rVV10 predicts that 1T-titanium(IV) sulfide (P-3m1) (applied [11-20]–[1-100] shear of +2.25%) has a lowest optical phonon at the zone centre (negative if imaginary) of 104.5 cm⁻¹.

r2SCAN meta-GGA gives delafossite AgInO2 (R-3m) (-1% uniaxial strain along [11-20]) a lowest optical phonon at the zone centre (negative if imaginary) of 81.12 cm⁻¹.

rVV10 gives HfPt2S3Se3 (P3m1) (remark: without LO-TO splitting) a highest zone-center phonon frequency of 308 cm-1.

PBEsol+D3(BJ)-ATM predicts that cubic sodium hexafluorotantalate (NaTaF6) (Fm-3m) (remark: doubtful) has a hole mass (harmonic mean over directions) of 5.487 m_e.

HISS predicts that Ti3Ge (Pm-3m) has a density of states within about 0.2 eV of the Fermi level of 0.662 states/eV per atom, a shear modulus (Hill average) of 75.48 GPa, a Young's modulus (Hill average) of 192.1 GPa, an elastic constant C11 of 193.8 GPa, an elastic constant C12 of 113.4 GPa and an elastic constant C13 of 114.8 GPa.

PET-OMat-S (machine-learned potential) gives rhombohedral potassium hydride (KH) (R3m) a volume of 23 Å³/atom. In experiments on KH (Fm-3m), the volume is 23.15 Å³/atom (diffraction).

WC predicts that hexagonal AuAgNa2Se2 (P-6m2) (lattice fixed to that of Na2AgAuTe2) has a density of states within about 0.2 eV of the Fermi level of 0.053 states/eV per atom.

TASK gives cubic Al2RuTi (F-43m) a hole mass (harmonic mean over directions) of 0.578 m_e.

r2SCANh predicts that trigonal ZrIn2F6 (P-3m1) (-1.2% isotropic strain within the (0001) plane) has a calculated band gap of 3.9 eV.

r2SCAN meta-GGA gives trigonal Al3In3Sb5As (P3m1) a density of 4.933 g/cm³, a mean distance to the nearest neighbour of 2.675 Å, a lattice constant a of 4.434 Å, a lattice constant c of 21.93 Å and a mean distance from the Sb site to its 4 nearest neighbours of 2.742 Å.

DFT (PBEsol) predicts that Sn2GeC9 (P3m1) has a formation energy of 0.9 eV/atom.

r2SCAN+rVV10 gives Mg2RuIn3 (R-3m) a volume of 21 Å³/atom.

LC-ωPBE predicts that orthorhombic SrGeO2 (Pmmn) has a calculated band gap of 7.9 eV.

r2SCAN meta-GGA gives tetragonal Ag2AuPt (P4mm) a resistivity from phonons at 300 K (in the basal plane) of 3.821 μΩ cm, a resistivity from phonons at 300 K (along c) of 4.406 μΩ cm, an electron-phonon coupling constant λ of 0.211 and an electrons' mean free path at 300 K of 25.74 nm.

PET-OMAD-S (machine-learned potential) gives cubic RhPdYMg (F-43m) a bulk modulus of 106 GPa.

HSE06 hybrid DFT predicts that tetragonal Rb2SeCl4IBr (I4mm) (+2.4% isotropic strain within the (110) plane) has a calculated band gap of 2.5 eV.

DFT (PBEsol) gives YLu3O8 (Cm) a mean electron effective mass of 3.66 m_e.

r2SCAN meta-GGA gives orthorhombic AlPt2Lu2 (Immm) a formation energy of -1.2 eV/atom.

PET-OMAD-S (machine-learned potential) predicts that tetragonal SiGe (P-4m2) has a mean lattice thermal conductivity at 300 K of 30.56 W/(m K), a lattice thermal conductivity across the c axis at 300 K of 34.31 W/(m K), a lattice thermal conductivity along the c axis at 300 K of 23.05 W/(m K) and a mean lattice thermal conductivity at 300 K with a single isotope of each element of 33.89 W/(m K).

r2SCAN+D4 gives tetragonal CaCsP (P4/nmm) (-0.5% isotropic strain within the (001) plane) a static dielectric constant of 11.

revTPSS gives orthorhombic MgB2C2 (Pnnm) a formation energy of -0.2 eV/atom.

r2SCAN+SOC gives orthorhombic lanthanum scandium oxide ((001) biaxial strain, ε_∥ = +1.6%, ε_⊥ = 0) a calculated smallest direct gap of 4.457 eV. In experiments on unstrained LaScO3 (Pnma), the band gap is 6.0 eV (onset of optical conductivity).

HSE06 hybrid DFT predicts that orthorhombic PdV (Pmma) (+1.5% uniaxial deformation along [100], cell otherwise fixed) has a calculated band gap of 0.0 eV.

HSE06 hybrid DFT predicts that B2 ZrRu (Pm-3m) has a density of states within about 0.4 eV of the Fermi level of 0.202 states/eV per atom and a highest zone-centre vibration of the computed cell of 232.0 cm⁻¹.